Simulation summary

With SevenNet-l3i5 (machine-learned potential), we obtain for Ag3 Br7 Hf1 (Cm) (remark: without LO-TO splitting) a highest optical phonon frequency at Γ of 214 cm^-1.
With PBEsol+DMFT, we obtain for L12 Ni₃In a largest paramagnetic-state d-shell local moment at long times of 0.200 μB, a max. instantaneous d moment of 1.000 μB and a quasi-particle mass in units of the bare band mass of 1.904.
With r2SCAN, we obtain for BePbPSb (Cc) (on the lattice of BeSnPSb) a density of electronic states g(E) within roughly 0.2 eV on either side of the Fermi level of 0.080 states/eV per atom, a VRH shear modulus G of 36.33 GPa, a modulus of elasticity (Hill average) of 92.57 GPa, a ν (Hill average) of 0.274, a polycrystalline longitudinal elastic wave velocity v_l of 4.246 km s⁻¹ and a v_t (polycrystal) of 2.369 km s⁻¹.
Calculations on C₄H₁₂Br₄FeAs (F4̄3m) with TASK yield a net magnetic moment μ of 0.2 μ_B/atom.
Calculations on Al2 Ga1 Hf3 Ir2 Pd1 (Amm2) with r2SCAN (remark: doubtful: the k-mesh, or the interpolation on it, may be too coarse) yield a refractive index at 589 nm of 3.708.
Calculations on C12H12N2Te2 (P-1) (at 1 GPa) with LDA yield a theoretical band gap of 1.1 eV.
With r2SCAN+D3(BJ), we obtain for P1 Se2 (C2) a cell volume per atom of 26 Å3/atom.
Calculations on rock-salt strontium oxide (ε_biax = +1% in the (110) plane) with r2SCAN yield a theoretical band gap of 3.7 eV. In experiments on unstrained SrO (NaCl type, Fm-3m), the band gap is 6.0 eV (approximate).
With PBEsol, we obtain for Co2 Fe1 Ga3 (P4/mmm) a compression modulus of 202 GPa.
Calculations on Cd2Hg2Te3S (P1) (-1% uniaxial strain along [001]) with mBEEF yield an E_strained − E_unstrained of 0.303 meV per atom and a longitudinal stress in uniaxial tension (+) or compression (−) of -0.258 GPa.
Calculations on GeSe (P63/mmc) (at 2 GPa) with PET-OMat-S (machine-learned potential) yield a cell volume per atom of 23 Å3/atom. When GeSe (Pnma) at ambient pressure is measured, the volume is 22.91 Å³/atom (diffraction).
Calculations on C2 Cu1 K1 (P4/mmm) with r2SCAN+D3(BJ) yield a cell volume per atom of 22 Å3/atom. Experimentally, C2 Cu1 K1 (P42/mmc) has a volume of 22.92 Å³/atom (diffraction).
Calculations on C1 Si5 (R32) (ε_biax = +0.5% in the (0001) plane) with HSE06 yield a lattice constant a of 6.196 Å, a lattice constant c of 17.58 Å, a mass per unit volume of 2.599 g/cm^3, a mean nearest-neighbour distance of 2.033 Å, a shortest C–neighbor distance in the first coordination shell of 1.739 Å and a longest C bond length in the first coordination shell of 1.739 Å.
Calculations on ordered As₂S₀.₅Se₂.₅ (C2/m) with PET-OMat-S (machine-learned potential) (remark: without LO-TO splitting) yield a highest optical phonon frequency at Γ of 252 cm^-1.
With r2SCAN, we obtain for Ag3 Bi1 K1 Rb2 Sb1 (R3m) a Debye characteristic temperature from elastic data of 120.5 K.
Calculations on chalcopyrite silver gallium sulfide (ε_biax = +0.8% in the (110) plane) with HSE06 yield an electron band mass of 0.19 m0.
With SevenNet-l3i5 (machine-learned potential), we obtain for Pd2HfGe2 (I4/mmm) a cell volume per atom of 17 Å3/atom.
With r2SCAN, we obtain for As1 Li1 O1 Se1 (Cm) (remark: doubtful) a hole effective mass m_h* harmonically averaged over directions of 0.266 m0.
Calculations on C2 Co1 O6 Pb1 (R3̄m) with r2SCAN yield a density of electronic states g(E) within roughly 0.2 eV on either side of the Fermi level of 0.468 states/eV per atom, an electron spin polarization in an energy window around E_F of -100 % and a maximum site-projected spin moment of 2.678 μB.
Calculations on Sr2ZrHfO6 (P21/c) with PBEsol yield an electron band mass of 0.66 m0.
With PBEsol, we obtain for Sc2ZrAs3 (I4/mmm) a density of electronic states g(E) within roughly 0.2 eV on either side of the Fermi level of 0.294 states/eV per atom.
With LDA, we obtain for O6 Ta2 Ti1 (Cm) (remark: doubtful: it includes the strain energy of another functional's geometry) an E_f of -3.3 eV/atom.
Calculations on Co1 Cu10 Ni5 (Cmmm) with PBEsol yield a density of electronic states g(E) within roughly 0.4 eV on either side of the Fermi level of 1.007 states/eV per atom, an electron spin polarization in an energy window around E_F of -31.78 % and a maximum site-projected spin moment of 1.521 μB.
With r2SCAN, we obtain for B1 tantalum carbide (ε_biax = -3.6% in the (111) plane) a lattice constant a of 4.395 Å, a mass per unit volume of 15.14 g/cm^3, a mean nearest-neighbour distance of 2.197 Å, a shortest Ta–neighbor distance in the first coordination shell of 2.197 Å, a longest Ta bond length in the first coordination shell of 2.197 Å and a (111) out-of-plane strain of 2.572 %. Experimentally, unstrained TaC (NaCl type, Fm-3m) has a = 4.454 Å (powder, 300 K, X-ray diffraction). Experimentally, unstrained TaC (rock salt, Fm-3m) has a density of 14800 kg/m³.
Calculations on Mg1 Pt4 Ti3 (R3̄m) with SevenNet-0 (machine-learned potential) yield a cell volume per atom of 16 Å3/atom.
With PBEsol, we obtain for AlAsO₄ (aluminum arsenate) (C222₁) an ε(0) of 5.
Calculations on Li2Ta2SeS3 (P3m1) with r2SCAN yield an E_f of -1.4 eV/atom.
Calculations on Cu4 Nb1 Ti4 W3 (P1̄) with PBEsol yield a density of electronic states g(E) within roughly 0.4 eV on either side of the Fermi level of 0.665 states/eV per atom, a highest Γ-point phonon frequency of the simulation cell of 289.5 cm^-1 and an energy difference ΔE with respect to the I4mm ordered configuration of 1.195 meV per atom.
With r2SCAN+D3(BJ), we obtain for C22H12Se2 (P1) (remark: doubtful: the cell isn't fully relaxed) a hole effective mass m_h* harmonically averaged over directions of 1.640 m0.
Calculations on C₈H₄N₂S₂ (P2₁/c) with HSE06+D3 yield a theoretical band gap of 3.9 eV.
With SOGGA, we obtain for Ni3AuS (Pm-3m) an E_f of 0.0 eV/atom.
Calculations on Ag1 Ba1 Ga1 Mg1 (R3m) (under an applied pressure of 6 GPa) with PBEsol yield a theoretical band gap of 0.0 eV.